| crystal | symmetry | case | theory | result | experimental value |
|---|---|---|---|---|---|
| AuB3O6 | C2 | - | DFT-PBEsol | DOS near E_F (about ±0.2 eV) 0.161 states/eV per atom | - |
| SnWS3Se | - | 2D form | DFT-PBEsol | DOS near E_F (about ±0.2 eV) 0.229 states/eV per atom | - |
| TiPtSi2 | Pmn2_1, orthorhombic | - | rVV10 | DOS near E_F (about ±0.2 eV) 0.453 states/eV per atom | - |
| VNbO4 | P-4m2 | on the lattice of LuNbO4 | optB86b-vdW | DOS near E_F (about ±0.2 eV) 0.325 states/eV per atom; near-E_F spin polarization 85.19 %; highest spin moment of any atom 1.688 μB | - |
| AuCuSn2 | P-3m1 | +0.8% biaxial strain in the (0001) plane | DFT-PBE | DOS near E_F (about ±0.2 eV) 0.343 states/eV per atom; ⟨v_F⟩ 10.98 10⁵ m/s; strain energy 1.099 meV atom⁻¹; average in-plane stress (tensile positive) 1.064 GPa | - |
| CrB-type vanadium monoboride | - | - | DFT-PBEsol | DOS near E_F (about ±0.2 eV) 0.308 states/eV per atom; ⟨v_F⟩ 3.877 10⁵ m/s | - |
| HfCoB2 | I-4m2, tetragonal | - | DFT-PBEsol | DOS near E_F (about ±0.2 eV) 0.699 states/eV per atom | - |
| ordered W1.5Mo1.5BP | Amm2, orthorhombic | (001) in-plane biaxial strain of -2% | DFT (LDA) | DOS near E_F (about ±0.2 eV) 0.534 states/eV per atom; strain energy 14.17 meV atom⁻¹; average in-plane stress (tensile positive) -8.954 GPa | - |
| Li2Ta2O3Te3 | R3 | - | DFT-r2SCAN | DOS near E_F (about ±0.2 eV) 0.398 states/eV per atom | - |
| LaRu3As2 | P6/mmm | +1.6% biaxial strain in the (0001) plane, other dimensions held | DFT-PBEsol | DOS near E_F (about ±0.2 eV) 0.684 states/eV per atom; average in-plane stress (tensile positive) 5.580 GPa | - |
| face-centered cubic gold | - | - | DFT-PBEsol | DOS near E_F (about ±0.2 eV) 0.284 states/eV per atom; ⟨v_F⟩ 13.36 10⁵ m/s; G_H 23.99 GPa; VRH-averaged elastic modulus E 68.85 GPa; elastic stiffness constant C11 194.3 GPa; elastic stiffness constant C12 167.7 GPa | shear modulus = 29.27 GPa (single crystal, 0 K, Hill average of measured single-crystal constants), Young's modulus = 80 GPa, C11 = 192.44 GPa (single crystal, 296.5 K), C12 = 157 GPa (fcc, single crystal, 298 K) |
| Fe3AlGe | Pm-3m, cubic | - | DFT (LDA) | DOS near E_F (about ±0.2 eV) 1.141 states/eV per atom; near-E_F spin polarization -54.05 %; highest spin moment of any atom 1.811 μB | - |